The (100) surface of FeB-type TiSi (slab thickness = 16.3 Å) was studied in rev-vdW-DF2, where its work function equals 3.25 eV. An atomically thin sheet of CaSnF₂I₂ (P4mm, No. 99) (2-layer stack) was studied in HSE06@PBE, where its calculated smallest direct gap equals 2.836 eV. A neutral molybdenum monovacancy in WMoN (I4̄m2, No. 119) (30-atom host supercell) was studied in DFT (PBEsol), where its density of states within about 0.4 eV of the Fermi level equals 0.505 states/eV per atom. The (001) surface of rock-salt SrO (Fm-3m) (15.6 Å film) was studied in HSE06@PBE, where its calculated smallest direct gap equals 3.818 eV. Experimentally, bulk SrO (NaCl structure, Fm-3m) has a smallest direct gap of 5.79 eV (2 K, at X). ordered GeS₀.₅Se₀.₅ (P2₁/m, No. 11) was studied in HSE06@PBE, where its calculated band gap equals 1.52 eV. Experiment gives GeS0.5Se0.5 (alloy, Pnma) a band gap of 1.28 eV (optical absorption). Within r²SCAN+D3(BJ), neutral phosphorus on the aluminum site in zinc-blende AlP (F4̄3m, No. 216) (54-atom host supercell, P-rich regime) is found to have a formation energy of 2.00 eV. Within DFT-LDA, the (112̄0) surface of GaAlAsBi (R3m, No. 160) (slab thickness = 10.8 Å) is found to have an ionization energy of 4.73 eV. Within DFT (PBE), the (010) surface of Ge₂BiSbTe₅ (Cm, No. 8) (slab thickness = 6.1 Å) (remark: doubtful: it includes the strain energy of another functional's geometry) is found to have a surface energy of 0.13 J/m². Sb4SSe3Te2 (Cm) was studied in r²SCAN+D3(BJ), where its formation energy equals -0.24 eV per atom. Within DFT (PBEsol), the (0001) surface of VGaSb (P3112) (4.6 Å film) is found to have a surface energy of 0.92 J/m². The (100) surface of ordered HgSe₀.₈Te₀.₂ (I4̄m2, No. 119) (slab thickness = 8.8 Å) was studied in hybrid DFT (HSE06), where its calculated smallest direct gap equals 1.160 eV. Within LAK, a substitutional gallium dopant (site 1 of 2) in R8 Si (R3̄, No. 148) (substituted fraction x = 1/32) (remark: doubtful: it includes the strain energy of another functional's geometry) is found to have a substitution energy of 0.83 eV. The (010) surface of PdNiGe2 (Pmc21) (6.0 Å film) was studied in DFT (r2SCAN), where its work function equals 4.18 eV. Sn4Ge10SiC (Pm) was studied in DFT (PBEsol), where its density of states within about 0.4 eV of the Fermi level equals 0.162 states/eV per atom. Within DFT (PBEsol), substitutional barium on the strontium site in MgCu2-type SrAl₂ (doped with 12.5% barium) is found to have a density of states within about 0.4 eV of the Fermi level of 0.503 states/eV per atom. Li2AlGaO4 (Pc) was studied in DFT (r2SCAN) (remark: doubtful), where its hole mass (harmonic mean over directions) equals 1.348 m_e.